DFT results

Within DFT (PBE), CsNiCrF6 (F-43m) is found to have a calculated E$_{gap}$ of 0.6 eV.
Within DFT (r2SCAN), Lu4BiO4I (Cmmm) is found to have a calculated E$_{gap}$ of 0.8 eV.
Within hybrid DFT (HSE06), RbBiSb (C2/m) is found to have a calculated E$_{gap}$ of 0.4 eV.
Within DFT (PBE), CaAlF$_{5}$ (No. 8) is found to have a calculated E$_{gap}$ of 6.8 eV.
Li2BaCr2O8 (R-3) was studied in DFT (r2SCAN), where its calculated E$_{gap}$ equals 3.1 eV.
LiSnN (No. 186) was studied in hybrid DFT (HSE06), where its calculated E$_{gap}$ equals 1.4 eV.
PdBrCl (No. 5) was studied in hybrid DFT (HSE06), where its calculated E$_{gap}$ equals 2.0 eV.
Rb2SnTe3 (C2/m) was studied in hybrid DFT (HSE06), where its calculated E$_{gap}$ equals 1.4 eV.
BiI3-type DyI$_{3}$ was studied in hybrid DFT (HSE06) (remark: 4f levels left out), where its calculated E$_{gap}$ equals 3.6 eV.
Within hybrid DFT (HSE06), NiPS (No. 15) is found to have a calculated E$_{gap}$ of 2.1 eV.
Rb$_{2}$O (No. 174) was studied in an optimally tuned hybrid with spin-orbit coupling, where its calculated E$_{gap}$ equals 3.7 eV.
Ni$_{3}$Os$_{2}$O$_{8}$ (No. 1) was studied in r²SCAN+U, where its calculated E$_{gap}$ equals 0.5 eV.
Within HSE06+D3, cubic RbGeBr$_{3}$ is found to have a calculated E$_{gap}$ of 0.7 eV. Experimentally, RbGeBr3 (perovskite) has a band gap of 2.74 eV.
Lu$_{2}$CoRhO$_{6}$ (No. 14) was studied in hybrid DFT (HSE06), where its calculated E$_{gap}$ equals 2.7 eV.
Within DFT (PBE), NaRhO$_{2}$ (No. 166) is found to have a calculated E$_{gap}$ of 1.2 eV. In the lab, it shows a band gap of 1.8 eV (298 K, UV-vis diffuse reflectance).
NaNi12B6 (R-3m) was studied in DFT (r2SCAN), where its calculated E$_{gap}$ equals 0.0 eV.
ErNiGa (No. 62) was studied in DFT (PBE) (remark: 4f levels left out), where its calculated E$_{gap}$ equals 0.0 eV.
CuP$_{2}$O$_{6}$ (No. 15) was studied in DFT (r2SCAN), where its calculated E$_{gap}$ equals 0.9 eV.
CsCaBr$_{2}$Cl (No. 74) was studied in DFT (PBE), where its calculated E$_{gap}$ equals 4.6 eV.
Within HSE06 with spin-orbit coupling, RbBi2F7 (Cmm2) is found to have a calculated E$_{gap}$ of 4.9 eV.
antifluorite Mg2Sn (Fm-3m) (start: HSE06) was studied in GW (G₀W₀@HSE06), where its calculated E$_{gap}$ equals 0.5 eV. In experiments on it, the band gap is 0.21 eV (antifluorite, 298 K).
OsAsP (Pmn21) was studied in hybrid DFT (HSE06), where its calculated E$_{gap}$ equals 1.4 eV.
Within hybrid DFT (HSE06), V$_{3}$BrCl$_{5}$ (No. 8) is found to have a calculated E$_{gap}$ of 3.6 eV.
Within hybrid DFT (HSE06), Hf2NbO6Br (Pm) is found to have a calculated E$_{gap}$ of 1.9 eV.
Within DFT (r2SCAN), ZnInON (No. 31) is found to have a calculated E$_{gap}$ of 0.2 eV.
Within hybrid DFT (HSE06), MgSbSe2Br (C2/m) is found to have a calculated E$_{gap}$ of 2.2 eV.
NaMg$_{3}$AlS$_{5}$ (No. 8) was studied in r²SCAN+rVV10, where its calculated E$_{gap}$ equals 2.7 eV.
Na$_{2}$CuAu$_{3}$ (No. 166) was studied in DFT (r2SCAN), where its calculated E$_{gap}$ equals 0.0 eV.
Within r²SCAN+rVV10, Ag2PbHg2O4 (P4/nbm) is found to have a calculated E$_{gap}$ of 0.9 eV.
Within DFT (r2SCAN), Mn$_{2}$Ni$_{4}$GaSi (No. 166) is found to have a calculated E$_{gap}$ of 0.0 eV.
CsTaAs$_{2}$ (No. 122) was studied in r²SCAN+rVV10, where its calculated E$_{gap}$ equals 0.3 eV.
Within DFT (PBE), orthorhombic RuB$_{2}$ is found to have a calculated E$_{gap}$ of 0.0 eV. In experiments on it, the band gap is 0 eV (a metal, no gap).